Computed values

1. COS (space group No. 160), at 3 GPa: PET-OMat-S+D3(BJ) (machine-learned potential) (remark: without LO-TO splitting) highest Γ-point phonon frequency 2028 1/cm [experimental value: COS (R3m): highest zone-centre phonon = 2004 cm⁻¹ (film, 65 K, infrared transmission at normal incidence)]
2. AuCdSc (space group No. 189): PET-OMat-S (machine-learned potential) (remark: without LO-TO splitting) highest Γ-point phonon frequency 189 1/cm
3. C12H14Ru (space group No. 19), at 4.5 GPa: HSE06+D3(BJ) (remark: doubtful: the cell isn't fully relaxed; without LO-TO splitting) highest Γ-point phonon frequency 3276 1/cm
4. LuPo (space group Fm-3m): PBEsol (remark: without LO-TO splitting) highest Γ-point phonon frequency 124 1/cm
5. LiNi3 (space group No. 25): r²SCAN (remark: without LO-TO splitting) highest Γ-point phonon frequency 479 1/cm
6. S3Se3Sn2Zr (space group No. 8): MACE-MPA-0+D3(BJ) (machine-learned potential) (remark: without LO-TO splitting) highest Γ-point phonon frequency 292 1/cm
7. BiInS2 (space group No. 166): MACE-MPA-0 (machine-learned potential) (remark: without LO-TO splitting) highest Γ-point phonon frequency 322 1/cm
8. BiCu2LaO4 (space group No. 164): GAM (remark: without LO-TO splitting) highest Γ-point phonon frequency 628 1/cm